## AlSb (aluminium antimonide), +1.5% isotropic strain within the (001) plane
PBEsol on HSE06 bands+SOC results
directionally averaged electron mobility at 300 K: 569.4 cm²/(V s)
average electron mobility in the strained plane at 300 K: 756.9 cm²/(V s)
300 K electron mobility, perpendicular to the plane of strain: 194.3 cm²/(V s)
one-third of the trace of the hole mobility tensor at 300 K: 929.4 cm²/(V s)
mean μ_p within the strained plane at T = 300 K: 759.5 cm²/(V s)
hole mobility perpendicular to the strained plane at 300 K: 1269 cm²/(V s)
lab value: unstrained AlSb (F-43m): electron mobility = 200 cm²/(V s) (295 K, Hall mobility); unstrained AlSb (ZnS type, F-43m): hole mobility = 420 cm²/(V s)